Computed values

Compound	Space group	Theory	Result	experiment
C8H10N2O2	P21	r²SCAN+rVV10 shifted to the HSE06 gap	n(0) 1.72; electronic part of the relative permittivity (εel) 2.97; refractive index at 589 nm 1.76; long-wavelength birefringence 0.212; birefringence value (Δn) at λ = 589 nm 0.237; Abbe number Vd 27	-
MgO	Ibam	r²SCAN	shear modulus 66.4 GPa; Young's modulus E 170 GPa; ν 0.28; density 2.96 g/cm^3; modulus of hydrostatic compression 125 GPa; universal anisotropy index A^U 2.3	MgO (Fm-3m): Young's modulus = 310 GPa (at room temperature, on a single crystal); MgO (cubic, Fm-3m): shear modulus = 130.3 GPa; MgO (periclase, Fm-3m): density = 3.6 g/cm³ (298 K), bulk modulus = 160 GPa (isothermal); MgO (phase not stated): Poisson's ratio = 0.18 (zero pressure)
Hf2NiZnN	P4/nmm	r²SCAN	imaginary part of the interband dielectric function at 3 eV 9.6; imaginary part of the interband dielectric function at 5 eV 7.7	-
Mn2Pd8Te	C2/m	r²SCAN	elastic stiffness constant C46 -6.8 GPa	-